Compound & Symmetry & System & Functional & Remark & Result & observed \\
\hline
bismuth disulfide & No. 12 & Te incorporated on the S sublattice (TeS) (site 4 of 4), sublattice concentration 1/24 & HSE06+D3(BJ) & - & calculated largest spacing between adjacent energy levels near the Fermi level 1.718 eV; calculated energy separation between the highest filled and lowest empty states 1.718 eV & BiS2 (monoclinic high-pressure phase, C2/m): band gap 1.1 eV (powder, UV-Vis-NIR spectroscopy) \\
hexagonal zinc metatitanate & - & - & WC & - & calculated largest spacing between adjacent energy levels near the Fermi level 3.029 eV; calculated energy separation between the highest filled and lowest empty states 3.029 eV & band gap 3.1 eV \\
MgHfTi2O7 & C2 & - & GW (G0W0@r2SCAN) & - & calculated largest spacing between adjacent energy levels near the Fermi level 6.242 eV; calculated energy separation between the highest filled and lowest empty states 6.242 eV & - \\
Ba2 Bi1 O6 Ta1 & No. 12 & Sr incorporated on the Ba sublattice (SrBa), sublattice concentration 1/8 & DD-r2SCANH+SOC & - & calculated largest spacing between adjacent energy levels near the Fermi level 3.759 eV; calculated energy separation between the highest filled and lowest empty states 3.759 eV & Ba2 Bi1 O6 Ta1 (R-3): band gap 3.2 eV (film, 40 nm, optical absorption) \\
ordered In$_{0.375}$Ga$_{0.625}$Sb & No. 156 & - & HSE & - & calculated largest spacing between adjacent energy levels near the Fermi level 0.248 eV; calculated energy separation between the highest filled and lowest empty states 0.248 eV & - \\
Al2 B5 N7 & No. 5 & - & HSE & - & calculated largest spacing between adjacent energy levels near the Fermi level 4.958 eV; calculated energy separation between the highest filled and lowest empty states 4.958 eV & - \\
germanium & No. 96 & - & GGA-PBEsol & doubtful: the k-points may have missed a band edge, or a crossing of bands & calculated largest spacing between adjacent energy levels near the Fermi level 0.676 eV; calculated energy separation between the highest filled and lowest empty states 0.676 eV & - \\
N7 Sc4 Y3 & No. 71 & C incorporated on the N sublattice (CN) (site 3 of 4), sublattice concentration 1/14 & HSE & doubtful: a hybrid seldom loses a moment, so this one has probably kept a false state from its start & calculated largest spacing between adjacent energy levels near the Fermi level 0.277 eV; calculated energy separation between the highest filled and lowest empty states 0.000 eV; total spin moment per cell 0.000 μB; largest atomic spin magnetic moment 0.000 μB & - \\
delafossite silver aluminum oxide & No. 166 & Cd incorporated on the Ag sublattice (CdAg), sublattice concentration 1/7 & HSE & - & calculated largest spacing between adjacent energy levels near the Fermi level 1.820 eV; calculated energy separation between the highest filled and lowest empty states 0.000 eV & undoped AgAlO2 (3-layer polytype, R-3m): band gap 3.2 eV (powder, diffuse reflectance) \\
Al5 Ca4 Ni1 O13 & No. 1 & distant dopant pair & GGA-PBEsol & doubtful & calculated largest spacing between adjacent energy levels near the Fermi level 1.554 eV & - \\
ordered Sc$_{0.875}$Al$_{0.125}$N & No. 166 & O incorporated on the N sublattice (ON) (site 2 of 4), dopant: O, 4.17% & r2SCAN+D3(BJ) & - & calculated largest spacing between adjacent energy levels near the Fermi level 0.565 eV; calculated energy separation between the highest filled and lowest empty states 0.000 eV & - \\
As1 H2 Mn1 O5 & No. 15 & neutral vacancy on the As sublattice (VAs), supercell of 36 atoms & RS-DDH & not the ground state; doubtful & calculated largest spacing between adjacent energy levels near the Fermi level 3.203 eV; calculated energy separation between the highest filled and lowest empty states 3.203 eV; total spin moment per cell 11 μB; largest atomic spin magnetic moment 3.169 μB & - \\
O4 Sn2 Ti1 & No. 135 & Li incorporated on the Sn sublattice (LiSn), sublattice concentration 1/8 & WC & - & calculated largest spacing between adjacent energy levels near the Fermi level 0.727 eV; calculated energy separation between the highest filled and lowest empty states 0.000 eV & O4 Sn2 Ti1 (P42/mbc): optical gap 1.5 eV (roughly, the onset of the photovoltage, at an unstated temperature, by surface photovoltage spectroscopy, on a powder) \\
CsAlTe3 & P21/c & neutral Ar interstitial, 40-atom cell & M08-SO & - & calculated largest spacing between adjacent energy levels near the Fermi level 4.092 eV; calculated energy separation between the highest filled and lowest empty states 4.092 eV & - \\
Al1 In5 P6 & No. 5 & - & DFT-LDA & - & calculated largest spacing between adjacent energy levels near the Fermi level 0.721 eV; calculated energy separation between the highest filled and lowest empty states 0.721 eV & - \\
In2MnZnF6 & Fm-3m & Cd substituting for Zn, 1 in 4 & GGA-PBEsol & doubtful: the cells may differ in a second way, such as a distortion that only some of them made, so their differences needn't come from the stated change & calculated largest spacing between adjacent energy levels near the Fermi level 1.166 eV; calculated energy separation between the highest filled and lowest empty states 1.166 eV & - \\
15R-silicon carbide & - & Cd incorporated on the Si sublattice (CdSi) (site 5 of 5), sublattice concentration 1/35 & r2SCAN+rVV10 & - & calculated largest spacing between adjacent energy levels near the Fermi level 1.851 eV; calculated energy separation between the highest filled and lowest empty states 0.000 eV & undoped SiC (15R, R3m): band gap 3.0 eV (indirect) \\
Bi1 N1 O5 Sr1 & No. 1 & Sn incorporated on the Bi sublattice (SnBi), sublattice concentration 1/4 & DD-r2SCANH & - & calculated largest spacing between adjacent energy levels near the Fermi level 3.299 eV; calculated energy separation between the highest filled and lowest empty states 3.299 eV; total spin moment per cell 1 μB; largest atomic spin magnetic moment 0.150 μB & - \\
Hg2 Se2 Te5 Zn5 & No. 1 & - & HSE & - & calculated largest spacing between adjacent energy levels near the Fermi level 1.138 eV; calculated energy separation between the highest filled and lowest empty states 1.138 eV & - \\
ordered In$_{0.125}$Al$_{0.875}$P$_{0.75}$As$_{0.25}$ & No. 8 & S incorporated on the As sublattice (SAs) (site 1 of 2), sublattice concentration 1/4 & HSE & - & calculated largest spacing between adjacent energy levels near the Fermi level 1.763 eV; calculated energy separation between the highest filled and lowest empty states 0.000 eV & - \\
F6 Hg1 Ni1 & No. 148 & - & DD-r2SCANH & - & calculated largest spacing between adjacent energy levels near the Fermi level 3.456 eV; calculated energy separation between the highest filled and lowest empty states 3.456 eV & - \\
B1 Ga3 N1 P3 & No. 38 & neutral vacancy on the Ga sublattice (VGa) (next to 1 N), supercell of 32 atoms & HSE & - & calculated largest spacing between adjacent energy levels near the Fermi level 0.424 eV; calculated energy separation between the highest filled and lowest empty states 0.000 eV & - \\
wurtz-stannite Ag$_2$CdSiS$_4$ & - & Se incorporated on the Cd sublattice (SeCd), sublattice concentration 1/4 & RS-DDH & - & calculated largest spacing between adjacent energy levels near the Fermi level 2.492 eV; calculated energy separation between the highest filled and lowest empty states 2.492 eV & undoped Ag2CdSiS4 (Pmn21): band gap 2.56 eV (powder, diffuse reflectance) \\
F6 Ni1 Sn1 & No. 148 & Pt incorporated on the Sn sublattice (PtSn), sublattice concentration 1/4 & GW (G0W0@HSE06) & - & calculated largest spacing between adjacent energy levels near the Fermi level 6.963 eV; calculated energy separation between the highest filled and lowest empty states 6.963 eV & - \\
H3 N1 Na1 O3 P1 & No. 173 & Sr incorporated on the Na sublattice (SrNa), sublattice concentration 1/6 & GGA-PBEsol & doubtful: the cell isn't fully relaxed & calculated largest spacing between adjacent energy levels near the Fermi level 5.028 eV; calculated energy separation between the highest filled and lowest empty states 0.000 eV & - \\
Bi2 O1 Sr4 & No. 11 & neutral Bi interstitial ($\mathrm{Bi_{i}}$), supercell of 28 atoms & DD-PBE0 & - & calculated largest spacing between adjacent energy levels near the Fermi level 0.201 eV; calculated energy separation between the highest filled and lowest empty states 0.201 eV; total spin moment per cell 1 μB; largest atomic spin magnetic moment 0.194 μB & - \\
ordered In$_{0.75}$Ga$_{0.25}$Se & No. 160 & Cd incorporated on the In sublattice (CdIn) (site 2 of 3), sublattice concentration 1/12 & HSE06+D3(BJ) & - & calculated largest spacing between adjacent energy levels near the Fermi level 0.764 eV; calculated energy separation between the highest filled and lowest empty states 0.000 eV & - \\
Cd2Zn3Te5 & R3m & As substituting for Te (site 4 of 5), 1 in 20 & DFT-LDA & - & calculated largest spacing between adjacent energy levels near the Fermi level 0.658 eV; calculated energy separation between the highest filled and lowest empty states 0.000 eV & Cd0.4Zn0.6Te (alloy, zinc blende, F-43m): optical gap 1.7 eV (film, direct; thermally evaporated, annealed at 400 C in Ar, UV-VIS-NIR spectroscopy) \\
ordered W$_{0.5}$Mo$_{0.5}$S$_2$ & No. 8 & Nb incorporated on the Mo sublattice (NbMo) (site 1 of 2), sublattice concentration 1/6 & GGA-PBEsol & doubtful & calculated largest spacing between adjacent energy levels near the Fermi level 0.355 eV & undoped W0.5Mo0.5S2 (alloy, P63/mmc): band gap 1.4 eV (photoluminescence at ambient conditions) \\
ordered Ga$_{0.875}$Al$_{0.125}$P$_{0.875}$As$_{0.125}$ & No. 8 & - & MGGAC & - & calculated largest spacing between adjacent energy levels near the Fermi level 2.178 eV; calculated energy separation between the highest filled and lowest empty states 2.178 eV & - \\
ZnO & F-43m & Pb substituting for Zn, 6.25% Pb & HSE & - & calculated largest spacing between adjacent energy levels near the Fermi level 2.239 eV; calculated energy separation between the highest filled and lowest empty states 2.239 eV & undoped ZnO (zinc blende, F-43m): band gap 3.27 eV \\
Ga3 N1 P2 & No. 44 & - & DD-r2SCANH & - & calculated largest spacing between adjacent energy levels near the Fermi level 1.286 eV; calculated energy separation between the highest filled and lowest empty states 1.286 eV & - \\